Simulation summary

At the r2SCAN+SOC level, Sc4Sb3S [Cmmm, #65] shows a ΔE_f of -1.34 eV/atom. At the r2SCAN+SOC level, ZrTaSeTe3 [P3m1, #156] (+1% isotropic strain within the (0001) plane) shows a density of states within about 0.2 eV of the Fermi energy of 0.491 states/eV per atom. According to PBEsol, TaMoAs2 [Imm2, #44] has a volume per atom of 16.5 Å³/atom. At the r2SCAN level, InPOS3 [P1, #1] shows an effective mass of electrons of 0.50 m0. According to r2SCAN, LiK2BiF6 [R-3, #148] (remark: without LO-TO splitting) has a maximum zone-center phonon frequency (no LO-TO splitting) of 469 cm^-1. According to r2SCAN, BaSr2W2O9 [R3m, #160] has a volume per atom of 13.3 Å³/atom. At the HSE06 level, In3PAs2 [Cmc21, #36] shows a theoretical VBM–CBM gap of 0.78 eV. Experimentally, In3PAs2 (alloy, F-43m) has a band gap of 0.7 eV (0 K, transmission edge and photoluminescence). At the PBEsol level, Na2PdH4 [I4/mmm] shows a ΔE_f of -0.28 eV/atom. According to r2SCAN, TiTe4 [P4/mcc, #124] has a volume per atom of 30.3 Å³/atom. At the PBEsol level, LaCoH6 [R-3m, #166] shows a bulk elastic modulus of 77 GPa. At the r2SCAN level, chalcopyrite silver aluminum sulfide shows a volume per atom of 21.2 Å³/atom. As measured, AgAlS2 (I-42d) has a volume of 20.80 Å³/atom (diffraction). At the PET-MAD-S 1.6 (machine-learned potential) level, Pb4SSeTe2 [Pmm2, #25] shows a volume per atom of 31.7 Å³/atom. At the DD-RSH-CAM+SOC level, Li2HgSiS2Se2 [C2, #5] shows a theoretical VBM–CBM gap of 2.93 eV. According to rev-vdW-DF2, 1T-hafnium diselenide [P-3m1, #164] (+1.5% isotropic strain within the (0001) plane) has an E_strain of 3.928 meV/atom and a mean in-plane normal stress in the tension-positive convention of 1.942 GPa. At the HSE06 level, lanthanum tantalate [Cmc21, #36] (-3.6% isotropic strain within the (010) plane) shows a theoretical minimum vertical band gap of 5.433 eV. At the r2SCAN level, Ca2Ge2Te3Se [Pm, #6] shows a volume per atom of 28.7 Å³/atom.